Calculated properties

Compound  Space group  expt.  Functional  Remark  Result
Fe13Ga3(100) surface  Amm2  -  DFT-r2SCAN  -  surface energy γ 1.93 J/m²
MgO12P3ScTi  R3c  -  Boltzmann equation in r2SCAN+U  -  wave-like tunneling fraction of the lattice thermal conductivity at 300 K from the Boltzmann transport equation with r2SCAN+U 33.30 %; ratio of maximum to minimum directional lattice thermal conductivity at 300 K from the Boltzmann transport equation with r2SCAN+U 1.10; smallest principal value of the lattice thermal conductivity tensor at 300 K from the Boltzmann transport equation with r²SCAN+U 2.16 W m⁻¹ K⁻¹; average phonon linewidth-to-frequency ratio at 300 K from the Boltzmann transport equation with r2SCAN+U 3.37 %; average κ_lat (r2SCAN+U, 300 K) 2.31 W m⁻¹ K⁻¹
Bi2CdSi  I-42d  -  r2SCAN+rVV10  -  bulk modulus 44 GPa
AsBa3Ga3  Imm2  -  DFT-r2SCAN  -  rms group velocity of electrons at the Fermi energy 3.29 10⁵ m/s; a-axis plasma energy ħω_p 2.65 eV; plasma frequency for light polarized along b 1.65 eV; plasma frequency along the c axis 0.72 eV
orthorhombic perovskite O3OsSr  -  -  DFT-r2SCAN  -  volume per atom 12.3 Å3/atom
HgMgO4Zn2(111) surface  I-42m  -  DFT-r2SCAN  may be polar  surface energy γ 1.20 J/m²
Mg2Si2As3P  C2  -  r2SCAN, Reuss's bound at 300 K  -  BR (300 K, r2SCAN) 66.7 GPa
zirconium germanate  I41/a  highest zone-centre phonon = 802 cm⁻¹ (powder, Raman spectroscopy)  r2SCANh  without LO-TO splitting  highest phonon wavenumber at q = 0 (without LO–TO splitting) 812 cm-1
O7Ti2Zn3  Cmc21  -  Boltzmann equation in r2SCAN  -  coherence fraction κC/(κP + κC) at 300 K from r2SCAN BTE calculations 33.00 %; lattice thermal conductivity anisotropy ratio κ_max/κ_min at 300 K (BTE, r2SCAN) 1.12; lattice thermal conductivity along the least conductive direction at 300 K (BTE, r2SCAN) 2.70 W m⁻¹ K⁻¹; mean ratio of phonon line width to phonon frequency at 300 K (DFT-BTE, r2SCAN) 4.80 %; κl,avg at T = 300 K (r²SCAN) 2.9 W m⁻¹ K⁻¹
BKO8P2Pb  Cc  -  G0W0@r2SCAN  -  calculated Eg,dir − Eg (G0W0, no excitonic effects) 0.07 eV
GeNb2O6  Cc  -  r2SCAN+rVV10  -  modulus of rigidity 63 GPa; Young's modulus 160 GPa
La7Pt5  C2/m  -  DFT-r2SCAN  -  calculated Eg 0.00 eV
AlMoSi(2-1-12) surface  P3212  -  DFT-r2SCAN  -  surface energy γ 2.35 J/m²
Cu2Ga3Mg  Immm  -  DFT-r2SCAN  -  formation energy per atom -0.11 eV per atom
Sm2MgGe2  P4/mbm  -  DFT-r2SCAN  4f levels left out  calculated Eg 0.00 eV
AlCd2CuS4  I-4  -  DD-RSH-CAM with spin-orbit coupling  -  calculated Eg 2.97 eV
Ge2Zn2Zr  P-3m1  -  r2SCAN+rVV10  -  magnetic moment 0.00 Bohr magnetons per atom
Na2O6TeTi  R3  -  r2SCANh  -  formation energy per atom -2.13 eV per atom
NdIr2P2  P4/nmm  -  DFT-r2SCAN  -  room-temperature resistivity 33.4 μΩ·cm
InScTe3  R3m  -  DD-RSH-CAM with spin-orbit coupling  -  calculated difference between the lowest direct and fundamental band gaps (E_dir − Eg) in DD-RSH-CAM 0.21 eV
γ-diindium triselenide  -  bulk modulus = 28.2 GPa (powder, synchrotron X-ray diffraction to 3 GPa)  r2SCAN+rVV10  -  bulk modulus 28 GPa
Ag2HgGeTe4  I-4  -  r2SCAN+rVV10  -  phonon thermal conductivity κph in the direction where it is highest, from the Boltzmann equation with r2SCAN at 300 K 0.45 W m⁻¹ K⁻¹; relative increase in κph at T = 300 K with all elements monoisotopic (r²SCAN including dispersion forces) 0.9 %
osbornite (titanium mononitride)  -  -  vdW-DF3-opt2  -  magnetic moment 0.00 Bohr magnetons per atom
MoO6V3  R32  -  DFT-r2SCAN  -  formation energy per atom -2.43 eV per atom